{"formula": "PdNaPSe4", "sg": "Fmmm, No. 69", "case": "neutral P_{i}, calculated in a cell of 28 atoms", "xc": "PBEsol", "largest shift of a host atom [Å]": 2.044}
{"formula": "H2NiO2", "sg": "P-3m1", "case": "sheet, 3 layers", "xc": "rev-vdW-DF2", "cleavage energy [J/m²]": 0.6}
{"formula": "MoW2Si6", "sg": "C222, No. 21", "case": "Nb_{W}, doped with 25% niobium", "xc": "PBE", "lattice constant a [Å]": 4.657, "lattice constant b [Å]": 8.086, "lattice constant c [Å]": 6.592, "mean distance from the doped site to its 10 nearest neighbours [Å]": 2.653, "change in volume per atom [%]": 1.216}
{"formula": "SnSi2Ge3", "sg": "Cmc21, No. 36", "xc": "PET-OMAD-S (machine-learned potential)", "bulk modulus [GPa]": 66}
{"formula": "NaK2Cs", "sg": "P4/mmm, No. 123", "xc": "PBEsol", "energy of formation [eV per atom]": 0.0}
{"formula": "Ga6Al2AsP5Sb2", "sg": "Pm", "xc": "PET-OMAD-S (machine-learned potential)", "volume [Å³ per atom]": 22}
{"formula": "TiVO4", "sg": "Pmn21", "case": "(100) surface, 5.8 Å film", "xc": "PBE", "surface energy [J/m²]": 0.9}
{"formula": "MgZnO2", "sg": "P4/mmm", "case": "Cu substituting for Zn, under -1.5% of biaxial strain in the (001) plane, 1 in 8", "xc": "PW91", "net spin moment of the cell [μB]": 1, "largest spin moment on one atom [μB]": 0.581}
{"formula": "Al4Ti(110) slab", "sg": "C2/m, No. 12", "case": "film 9.0 angstroms in thickness", "xc": "WC", "remark": "doubtful: it includes the strain energy of another functional's geometry", "surface energy [J/m²]": 1.4}
{"formula": "W3Ge2Si4(100) slab", "sg": "C2/m, No. 12", "case": "film 16.0 angstroms in thickness", "xc": "PBE", "density of states within about 0.2 eV of the Fermi level [states/eV per atom]": 0.507}
{"formula": "CaSrSbI(110) slab", "sg": "P4/mmm, No. 123", "case": "film 9.9 angstroms in thickness", "xc": "PBE+D4", "ionization potential [eV]": 3.5}
{"formula": "Co4NbTi", "sg": "F-43m, No. 216", "case": "neutral H_{i}, 24-atom cell, chemical potentials of the pure elements", "xc": "r2SCAN", "remark": "doubtful: it includes the strain energy of another functional's geometry", "defect formation energy [eV]": 0.3}
{"formula": "Zn2CdSSe2(11-20) slab", "sg": "P3m1, No. 156", "case": "film 10.1 angstroms in thickness", "xc": "PBEsol", "ionization potential [eV]": 5.8}
{"formula": "CsAlO2", "sg": "I41/amd", "case": "Hg substituting for Al, under -1% of biaxial strain in the (001) plane, 1 in 8", "xc": "LDA", "remark": "doubtful: it includes the strain energy of another functional's geometry", "substitution energy [eV]": 9.6}
{"formula": "ZnTl2GeSe4(100) slab", "sg": "I-42m, No. 121", "case": "film 4.0 angstroms in thickness", "xc": "HSE06@PBE", "calculated band gap [eV]": 1.4}
{"formula": "Fe3CoNi2Sn6", "sg": "Cmmm", "xc": "PBE", "volume [Å³ per atom]": 18}
{"formula": "InAu2Lu", "sg": "Fm-3m, No. 225", "xc": "r2SCAN", "density of states within about 0.2 eV of the Fermi level [states/eV per atom]": 0.397, "mean Fermi velocity [10⁵ m/s]": 9.455}
{"formula": "orthorhombic Mo2C", "xc": "SevenNet-l3i5 (machine-learned potential)", "volume [Å³ per atom]": 13}
{"formula": "TiHfS4(010) slab", "sg": "Cmmm, No. 65", "case": "film 8.4 angstroms in thickness", "xc": "HSE06", "calculated band gap [eV]": 1.3}
{"formula": "AlGaInAs3(010) slab", "sg": "Imm2, No. 44", "case": "film 4.2 angstroms in thickness", "xc": "HSE06@PBE", "ionization potential [eV]": 5.6}
{"formula": "monoclinic Ga2S3(010) slab", "sg": "Cc, No. 9", "case": "film 9.6 angstroms in thickness", "xc": "HSE06@PBE", "calculated smallest direct gap [eV]": 2.983, "expt.": "bulk Ga2S3 (Cc): band gap = 3.2 eV"}
{"formula": "ScLa3", "sg": "Imm2, No. 44", "xc": "revTPSS", "density of states within about 0.4 eV of the Fermi level [states/eV per atom]": 1.695}
{"formula": "PtS", "case": "(101) thin film, thickness ≈ 9 Å, O substituted for the outermost S", "xc": "PBEsol", "ionization potential [eV]": 5.3}
{"formula": "Ga2PSb", "sg": "P3m1, No. 156", "case": "neutral Sb_{P}, 36-atom cell, chemical potentials of the pure elements", "xc": "SevenNet-0 (machine-learned potential)", "defect formation energy [eV]": 0.5}
{"formula": "TiGe2O6(001) slab", "sg": "C2, No. 5", "case": "film 5.8 angstroms in thickness", "xc": "LDA", "calculated smallest direct gap [eV]": 2.744}
{"formula": "tetragonal TiPbO3", "sg": "P4mm, No. 99", "xc": "r2SCAN", "volume [Å³ per atom]": 13, "expt.": "volume = 12.66 Å³/atom (90 K, diffraction)"}
{"formula": "delta-MoN", "sg": "P63mc, No. 186", "case": "F_{N} (site 2 of 2), 1 out of 16", "xc": "PBEsol", "density of states within about 0.4 eV of the Fermi level [states/eV per atom]": 0.411}
{"formula": "TiGeSi", "sg": "Fdd2", "case": "(010) surface, 8.6 Å film", "xc": "PBEsol", "mean distance to the nearest neighbour [Å]": 2.562, "distance between the film's outermost nuclei [Å]": 6.727, "shortest distance between two atoms [Å]": 2.537}
{"formula": "WTi3Si3Ge", "sg": "Pm", "case": "Al substituting for Si (next to 4 Ge, 2 Si, 4 Ti and 2 W), 16.7% Al", "xc": "r2SCAN+rVV10", "density of states within about 0.4 eV of the Fermi level [states/eV per atom]": 0.501}
{"formula": "FeSr2O4", "case": "(001) thin film, approximately 12 Å thick, indexed in the ordered unit cell, with Pb on the outermost Sr sites", "xc": "PBE", "mean distance to the nearest neighbour [Å]": 2.093, "height between the outermost atoms [Å]": 9.938, "distance from a replaced site to the nearest atom of the rest of the film [Å]": 2.619}
{"formula": "ZnCdMg2S4", "sg": "R-3m, No. 166", "case": "Cl_{S} (next to 3 Cd and 3 Mg), doped with 25% chlorine", "xc": "PBE+D3(BJ)", "remark": "doubtful", "net spin moment of the cell [μB]": 0.250, "largest spin moment on one atom [μB]": 0.054}
{"formula": "Sb4Se3Te3", "sg": "P-1, No. 2", "case": "neutral V_{Se} (3-fold site), 30-atom cell, chemical potentials of the pure elements", "xc": "PET-MAD-S 1.6+D3(BJ) (machine-learned potential)", "defect formation energy [eV]": 1.8}